Calculated properties

formula; symmetry; system; measured; functional; mean atomic volume [A^3/atom]
Al3O6V; #2; -; -; r2SCAN+U; 8.9
NiPbYb2; #38; -; -; DFT-PBE; 25.6
Cs2NaRuO4; P-1; -; -; DFT-PBE; 20.8
BaMg2Sb2; P-3m1; -; volume = 31.92 Å³/atom (diffraction); r2SCANh; 32.5
KO2Pr; #166; -; volume = 17.83 Å³/atom (diffraction); r2SCAN+rVV10; 17.9
CrCuPt4Zn4; #99; -; -; DFT-PBE; 14.3
CaFeF5; C2/c; -; CaFeF5 (P21/c): volume = 14.11 Å³/atom (diffraction); r2SCAN+U+rVV10; 14.3
InK2Li3Te4; #164; -; -; HSEsol; 30.5
CdCoO4V; #74; -; -; DFT-r2SCAN; 11.6
KMn4AsS3; Amm2; -; -; DFT-r2SCAN; 25.4
Br3Cs2I3Sn; #160; -; -; r2SCAN+rVV10; 39.7
Cs2AgGaBr6; P-3m1; -; -; HSEsol; 33.3
Mn2O6VW; #1; -; -; r2SCAN+U; 11.0
BaCeO3 (barium cerium oxide); #167; without spin polarization; BaCeO3 (Pnma): volume = 17.11 Å³/atom (diffraction); DFT-r2SCAN; 18.6
Br3Ca2GdSi; #123; -; -; DFT-r2SCAN; 29.5
CuIn3Sb2Se2; #115; -; -; r2SCAN+rVV10; 29.2
BaPb2O3; Cm; -; -; rev-vdW-DF2; 19.6
ordered TlI0.25Cl0.75; #6; -; -; r2SCAN+rVV10; 32.0
Hf4O13Ta2; #46; -; -; DFT-HSE06; 10.6
As6Mn2Ni4Sr3; #139; -; -; DFT-r2SCAN; 19.5
FeNbF6; P-1; -; volume = 14.52 Å³/atom (diffraction); r2SCAN+U; 14.3
Li4S4Ti; #121; -; -; DFT-r2SCAN; 20.5
LuNi3Pb3Y2; #38; -; -; DFT-r2SCAN; 20.5
Bi8Te3; R-3m; -; -; DFT-PBE; 36.3